Y₂Te₂Se in R-3m; r2SCAN+rVV10; formation energy per atom: -1.75 eV per atom
calcium ferrite-type In₂SrO₄; r2SCANh; magnetic moment per atom: 0.00 Bohr magnetons per atom
Co₄MnB₂P in I4/mcm; r2SCAN (remark: the magnetic order is undecided); magnetic moment per atom: 0.83 Bohr magnetons per atom
ZrCoN in P4/nmm; r2SCAN; theoretical density: 7.52 g cm⁻³; cohesive energy: 6.30 eV per atom; DOS at the Fermi level: 0.34 per eV per atom
Nb5Ir13Pd2 in P4/mmm; r2SCAN; magnetic moment per atom: 0.00 Bohr magnetons per atom
ZrAsH in P6₃/mmc; PBE; magnetic moment per atom: 0.00 Bohr magnetons per atom
CeCoF6 in R-3; r2SCAN+U; shear modulus: 15.6 GPa; E-modulus: 30 GPa
Ir₇La₃B₂ in R-3m; r2SCAN; atomic volume: 16.6 Å³ per atom
Fe₃Mn₃Si₂ in Im-3m; PBE; maximum local magnetic moment: 2.01 μB; saturation magnetic polarisation Js: 1.47 T; abs(P(EF)): 22 %; E(lowest non-FM order) − E(FM): 83 meV per magnetic atom
GaP₃O₉ in Cc; r2SCAN; formation energy per atom: -2.28 eV per atom
FeGeP₂ in I-42d, transition: Néel; PBE force theorem, Monte Carlo; Néel temperature T_N from force-theorem exchange parameters: 678 K
HoAl in Pbcm; PBE (remark: 4f levels left out); calculated band-gap energy: 0.00 eV
Cs₂VO₆As in Pmc2₁; r2SCAN; formation energy per atom: -2.11 eV per atom
Cu₂SiSe₃ in Cc; HSE06; calculated band-gap energy: 1.40 eV
Na₃KO₂ in R-3m; r2SCAN+rVV10; atomic volume: 15.9 Å³ per atom
Be₂CaN₂ in I4/mcm; r2SCANh; atomic volume: 10.4 Å³ per atom [observed: volume = 10.64 Å³/atom (diffraction)]
LuBi2O4Br in P4/mmm; PBE; magnetic moment per atom: 0.00 Bohr magnetons per atom
IrAgCs₂F₆ in Fm-3m; r2SCAN; formation energy per atom: -2.17 eV per atom
RhZrB in P-62m; PBE; formation energy per atom: -0.81 eV per atom
Ta₂HfB₇ in Pmmm, non-spin-polarized; r2SCAN; atomic volume: 9.3 Å³ per atom
SnAuCa in Imm2; PBE; formation energy per atom: -0.73 eV per atom
MnNaSe₂ in C2/m; r2SCAN; theoretical density: 4.53 g cm⁻³; formation energy ΔEcp relative to the most competing phases: -14 meV/atom; cohesive energy: 3.35 eV per atom
antifluorite K₂Se; HSE06 under pressure (with r2SCAN+rVV10's cells and pressures); HSE06 bandgap deformation potential dE_g/dlnV: -2.52 eV; HSE06 volume deformation potential of the minimum direct band gap: -3.38 eV
GeSiF₈ in P-43m; r2SCAN+D4; magnetic moment per atom: 0.00 Bohr magnetons per atom